Simulation summary

- ilmenite CdTiO3 (R-3): r2SCAN energy of formation -2.55 eV/atom; vs measured: formation enthalpy = -1231 kJ/mol (298 K, Barin's thermochemical tables)
- Te3S2O15 (C2/c): r2SCAN+D4 energy of formation -1.04 eV/atom
- SbSn₂TeZr₂ (P4/nmm): r2SCAN energy of formation -0.67 eV/atom
- GaInO₁₃Sn₄Zr (C2/m): HSE06 energy of formation -1.96 eV/atom
- HgLi₆O₆Sr₂ (R3̄): PBEsol energy of formation -1.88 eV/atom
- O₃Sn₂Sr (Ibca): HSE06 energy of formation -1.83 eV/atom
- BiH₂O₄Sc (Cm): r2SCAN+D4 energy of formation -1.94 eV/atom
- Ge₆Hf₁₀N (P3̄1m), no spin: r2SCAN energy of formation -0.93 eV/atom
- Cl₄SSc₄Se₃ (Pm): r2SCAN+D4 energy of formation -2.19 eV/atom
- AuC₁₂F₂₃ (P1), no spin: rev-vdW-DF2 energy of formation -1.09 eV/atom
- HN₅Ti₄ (I4): r2SCAN energy of formation -1.61 eV/atom
- Al₂InO₆Sc (Pmc2₁): r2SCAN energy of formation -3.05 eV/atom
- FeNi₁₉O₂₀ (P1̄): r2SCAN+U energy of formation -1.24 eV/atom
- B₄Nb₃ (Immm): r2SCAN energy of formation -0.84 eV/atom
- ScHf6TiN10 (C2/m): r2SCAN energy of formation -1.90 eV/atom
- Au₂LiO₄Ta (C2/c): HSE06 energy of formation -1.67 eV/atom